Computed values

With MS2, we obtain for an ordered PbS0.75Se0.25(001) slab in #11 (t_film = 11.9 Å) a calculated direct band gap of 1.392 eV.
Calculations on Hg3Cd2STe4 in #8 with HSE06 yield a calculated direct band gap of 0.378 eV.
With HSE06, we obtain for SnK2Br4 in #12 a calculated direct band gap of 3.278 eV.
With HSE06, we obtain for a P4N6O(010) slab in #58 (t_film = 6.9 Å) a calculated direct band gap of 4.019 eV.
With LDA, we obtain for a Li6NCl3(11-20) slab in #164 (t_film = 7.2 Å) a calculated direct band gap of 1.644 eV.
With vdW-DF3-opt2, we obtain for a nanosheet of SnGeO3 in #14 (1 monolayer) a calculated direct band gap of 2.347 eV.
With HISS, we obtain for the (110) surface plane of KO (potassium peroxide) in #64 (t_film = 4.8 Å) a calculated direct band gap of 2.964 eV.
Calculations on the (100) surface of MgCd2Se3 in C2/m (11.8 Å film) with HSE06 yield a calculated direct band gap of 1.553 eV.
Calculations on an ordered Ge0.4Si0.6(110) slab in #15 (H-capped slab of thickness 9.3 Å) with HSE06 yield a calculated direct band gap of 2.792 eV.
With vdW-DF3-opt1, we obtain for a Sn2Mg2GeO8(100) slab in #12 (t_film = 15.0 Å) a calculated direct band gap of 2.621 eV.
With HISS, we obtain for an Ag2GeSbS4(110) slab in #31 (t_film = 10.3 Å) a calculated direct band gap of 2.685 eV.
With LDA, we obtain for BiAlSr2O6 in #87 a calculated direct band gap of 1.058 eV.
With HSE06, we obtain for a Zn3BeS4(100) slab in #121 (t_film = 5.2 Å) a calculated direct band gap of 1.829 eV.
With PBEsol, we obtain for Cd3Zn2S2Te3 in Imm2 a calculated direct band gap of 0.622 eV.
With HSE03, we obtain for a ZnMg2N2(110) slab in #139 (t_film = 6.6 Å) a calculated direct band gap of 1.813 eV.
With TM, we obtain for a Sn4CdSe5(100) slab in #87 (t_film = 9.3 Å) a calculated direct band gap of 0.991 eV.
With PBEsol, we obtain for a Ga3In2AsSb4(11-20) slab in #160 (t_film = 6.6 Å) (remark: doubtful: the gap is so narrow that the bands may be crossed or inverted) a calculated direct band gap of 0.398 eV.
Calculations on the (100) surface of SrYSe2F in P4/nmm (8.1 Å film) with HISS yield a calculated direct band gap of 1.800 eV.
Calculations on a HgCd2S3(11-20) slab in #156 (t_film = 8.3 Å) with SCAN yield a calculated direct band gap of 1.577 eV.
Calculations on a ZrCu2S3(110) slab in #12 (t_film = 10.9 Å) with HSE06 yield a calculated direct band gap of 1.768 eV.
With HISS+SOC, we obtain for a NiScLaP2(10-10) slab in #186 (t_film = 3.5 Å) a calculated direct band gap of 0.421 eV.
With HISS, we obtain for a TaLaN2O(110) slab in #26 (t_film = 9.9 Å) a calculated direct band gap of 3.508 eV. Experiment gives bulk TaLaN2O (alloy, Imma) a band gap of 2.0 eV (optical measurement).
With HSE06, we obtain for a Cu2CsCl2I(100) slab in #11 (t_film = 14.1 Å) a calculated direct band gap of 3.488 eV.
With HSE06, we obtain for a VTlCs2Se4(100) slab in #121 (t_film = 12.7 Å) a calculated direct band gap of 2.228 eV.